Calculated properties

- In3AlB2N6 (Cm): SevenNet-l3i5 (machine-learned potential) V/N 11.4 Å^3/atom
- SrTiO3 (P4mm): MACE-MPA-0 (machine-learned potential) V/N 12.3 Å^3/atom; vs experiment: SrTiO3 (Pm-3m): volume 11.91 Å³/atom (diffraction)
- Ru3NiCuAl3 (Amm2), +0.5% equibiaxial strain in (001): PBEsol V/N 12.8 Å^3/atom
- ZnBi2SnO6 (R3), +1.5% uniaxial strain along [11-20]: MACE-MPA-0 (machine-learned potential) V/N 14.1 Å^3/atom
- YSc6N7 (R-3m), -1.5% equibiaxial strain in (0001): PBEsol V/N 11.3 Å^3/atom
- cubic CsO4Cl (F-43m), +1.6% equibiaxial strain in (001): PET-MAD-S 1.6 (machine-learned potential) V/N 20.7 Å^3/atom; vs experiment: unstrained CsO4Cl (F-43m): volume 21.01 Å³/atom (diffraction)
- WMoO6 (P4/n): SevenNet-l3i5 (machine-learned potential) V/N 14.4 Å^3/atom
- CoPtAl2 (P4/mmm): PBE V/N 13.2 Å^3/atom
- MgCr2O4 (I4_1/amd): r2SCAN V/N 10.3 Å^3/atom; vs experiment: volume 10.31 Å³/atom (diffraction)
- YSc2N3 (C2/m), +1.5% uniaxial strain parallel to [010]: PET-OMat-S (machine-learned potential) V/N 12.7 Å^3/atom
- B2NAs (P-4m2): WC V/N 9.5 Å^3/atom
- Ta3VO10 (Pm), at 12 GPa: PBEsol+U V/N 11.9 Å^3/atom
- rock-salt LaSe (Fm-3m), at 6 GPa: MS2 V/N 26.0 Å^3/atom; vs experiment: LaSe (Fm-3m) at ambient pressure: volume 27.60 Å³/atom (diffraction)
- TiGe (P6_3/mmc): PW91 V/N 21.6 Å^3/atom
- MgCdNF (P3m1), at 6 GPa: PBEsol V/N 14.3 Å^3/atom
- AuCuSn2 (P3m1), +1% uniaxial strain parallel to [0001]: PET-OMat-S (machine-learned potential) V/N 21.7 Å^3/atom
- NiPd (P-6m2): PBEsol V/N 12.8 Å^3/atom
- Sr2HfRuO6 (P4/mbm), +1% equibiaxial strain in (001): LDA V/N 12.4 Å^3/atom
- ScTi3C4 (Cmmm), -1.5% equibiaxial strain in (010): PBE V/N 10.5 Å^3/atom
- Sc3InN4 (R-3m): PBE V/N 11.9 Å^3/atom
- BaCaRe2H18 (P-3m1), +3.6% uniaxial strain parallel to [0001]: PBE V/N 9.4 Å^3/atom
- Cu2GeTe3 (Imm2), -1% biaxial strain in the (100) plane: PET-OMat-S (machine-learned potential) V/N 27.2 Å^3/atom
- half-Heusler ScNiSb: PBE V/N 19.1 Å^3/atom
- Cr2Re2O9 (Fdd2): PBE+U V/N 12.4 Å^3/atom
- ice VIII (H2O): PBE+D3(BJ) V/N 6.2 Å^3/atom; vs experiment: volume 6.20 Å³/atom (diffraction)
- TiMoB4 (Pmmm): MACE-MPA-0 (machine-learned potential) V/N 8.7 Å^3/atom
- θ-Al2O3 (C2/m), -1% equibiaxial strain in (001): revPBE+D3(BJ) V/N 9.2 Å^3/atom; vs experiment: unstrained Al2O3 (C2/m): volume 9.37 Å³/atom (diffraction)
- ZrSiC2 (P3m1): SevenNet-0 (machine-learned potential) V/N 13.3 Å^3/atom
- WMo7 (P2/m): PBE V/N 15.9 Å^3/atom
- MoTiN (Pmn2_1): PBE V/N 12.1 Å^3/atom
- ThPt2Ge2 (P4/nmm): PBEsol V/N 18.7 Å^3/atom
- Si2CGe (P-4m2), +2% uniaxial strain along [110]: PBEsol V/N 15.1 Å^3/atom